Computed values

Compound, Symmetry, Case, Method, Remark, Result, lab value
MgCd2ZnS4, Pmm2, -, DFT (r2SCAN), -, formation energy -1.07 eV atom⁻¹, -
B2 ruthenium monoaluminide, -, -1% biaxial strain in the (110) plane, vdW-DF-cx, -, atomic volume 13.3 Å³/atom, unstrained RuAl (Pm-3m): volume 13.39 Å³/atom (diffraction)
HfS3 (hafnium trisulphide), P2_1/m, "+3% uniaxial strain along [100], other dimensions held", r2SCAN+D3(BJ), without LO-TO splitting, highest-frequency Γ mode without LO–TO splitting 535 cm^-1, "unstrained HfS3 (monoclinic P2_1/m, P21/m): highest zone-centre phonon 524 cm⁻¹ (single crystal, 300 K, Raman)"
Sr2AuO2Br, R-3m, -, DFT (PBEsol), -, formation energy -2.09 eV atom⁻¹, -
GaAlB3N5, R3m, -, hybrid DFT (HSE06), -, bulk modulus B_0 283 GPa, -
ZnGeO3 (zinc metagermanate), Amm2, -, GW (G₀W₀@r2SCAN), -, calculated energy gap 4.10 eV, -
vacancy-ordered double perovskite cesium hexachlorohafnate, -, -, PET-OMat-S (machine-learned potential), -, minimum optical phonon frequency ω_min at the Γ point (imaginary modes negative) 35.09 cm^-1, -
Hf4CO, P2/m, -, BLYP, -, atomic volume 16.5 Å³/atom, -
Zr2Te, P-3m1, -, DFT (PBEsol), without LO-TO splitting, highest-frequency Γ mode without LO–TO splitting 242 cm^-1, -
VNi2Al, Fm-3m, -, r2SCAN+rVV10, -, formation energy -0.40 eV atom⁻¹, -
SrCaGa, P4/nmm, -, hybrid DFT (HSE06), -, calculated energy gap 0.00 eV, -
CsRbOsO2F4, Cm, +1.5% biaxial strain in the (001) plane, DFT (PBEsol), -, atomic volume 17.9 Å³/atom, -